DFT results

Formula & Symmetry & System & Method & Calculated minimum direct energy gap [eV] & observed \\
\hline
stannous selenide (SnSe) & - & nanosheet, -2% biaxial strain in its plane & HSE06@PBE & 1.230 & - \\
tungsten triselenide (WSe3) & P4/ncc & - & PW91 & 0.597 & - \\
Hf2Si3C5 & P3m1 & - & DFT (PBEsol) & 1.228 & - \\
ordered Cs2Sn0.5Ge0.5Br6 & R-3m & +1.12% shear strain between [1-100] and [0001] & HSE06@PBE & 2.017 & - \\
cadmium monosulfide (CdS) & P63/mmc & +3% biaxial strain in the (11-20) plane & GW (G₀W₀@PBE) & 0.838 & unstrained CdS (P63mc): band gap 2.42 eV (bulk) \\
platinum(IV) selenide (PtSe2) & - & nanosheet & HSE06@PBE & 2.023 & - \\
Cd6S2Se3Te & P31m & +1.2% uniaxial strain along [0001] & HSE06@PBE & 1.606 & - \\
InAl2Sb3 & P3m1 & - & GW (G₀W₀@PBE) & 1.271 & - \\
ruthenium tetraoxide (RuO4) & C2/c & -1.6% uniaxial strain along [001] & HSE06@PBE & 3.745 & - \\
BaSrHfZrO6 & Pmmm & - & PBE0@PBE & 6.045 & - \\
NbK3O8 & I-42m & - & PBE0@PBE & 6.037 & - \\
SnI4 & P2/c & - & r2SCAN+rVV10 & 0.597 & SnI4 (Pa-3): optical gap 2.6 eV (film, UV-vis absorption) \\
GeSi2C3 & P63mc & on the lattice of SnSi2C3 & DFT (LDA) & 2.985 & - \\
antifluorite dipotassium telluride & - & at 3 GPa & GW (G₀W₀@LDA) & 4.041 & - \\
TiCd2SiO6 & Fm-3m & on the lattice of Ca2TiSiO6 & hybrid DFT (HSE06) & 2.185 & - \\
ordered Mg0.5Zn0.5O & P-6m2 & - & revPBE+D3(BJ) & 2.249 & Mg0.5Zn0.5O (alloy, P63mc): band gap 4.5 eV (film) \\
ordered Sn0.5Ge0.5O2 & P2/c & -2.4% biaxial strain in the (100) plane & optB88-vdW & 2.043 & - \\
mullite-type Al4Bi2O9 & - & +4.5% shear strain between [001] and [010] & HSE06@PBE & 3.992 & - \\
AlGaO3 & R3 & +0.75% biaxial strain in the (0001) plane & HSE06@PBE & 5.189 & AlGaO3 (alloy, R-3c): band gap 6.45 eV (film, XPS energy-loss onset) \\
21R-carborundum & - & +1% uniaxial strain along [0001], other dimensions held & DFT (LDA) & 2.978 & unstrained SiC (cubic, F-43m): smallest direct gap 6.0 eV (300 K) \\
ordered Ge0.25Si0.75 & P3m1 & - & DFT (LDA) & 0.663 & - \\
bismuth tellurium chloride (BiTeCl) & P63mc & +0.75% uniaxial strain along [0001] & HSEsol & 1.775 & unstrained BiTeCl (polar hexagonal layered, P63mc): band gap 0.7 eV (optical spectroscopy) \\
Na2TaNbO6 & P4/mmm & - & DFT (r2SCAN) & 2.330 & - \\
B2PAs & P-4m2 & - & GW (G₀W₀@PBE) & 1.927 & - \\
KCsH6GeO6 & R3 & - & HSE06@PBE & 5.868 & - \\
ordered GeS0.5Se0.5 & Pmn21 & at 1.5 GPa & hybrid DFT (HSE06) & 1.647 & GeS0.5Se0.5 (alloy, Pnma) at ambient pressure: smallest direct gap 1.38 eV (polarised absorption and photoreflectance) \\
La8N4O3Se3 & Pm & - & PBE0@PBE & 3.110 & - \\
SnPb2S2Se & Cm & - & HSE06@PBE & 0.620 & - \\
ordered Hf0.5Zr0.5GeO4 & P422 & -1.2% biaxial strain in the (001) plane & DFT (PBE) & 3.820 & - \\
rock-salt magnesium selenide & Fm-3m & +0.75% uniaxial strain along [110] & GW (G₀W₀@PBE) & 3.549 & unstrained MgSe (zinc blende, F-43m): band gap 4.05 eV (300 K) \\
Cs4AsF & R-3m & - & DFT (PBEsol) & 0.495 & - \\
Sr3Ti2HfO9 & P4/mmm & - & DFT (PBEsol) & 2.108 & - \\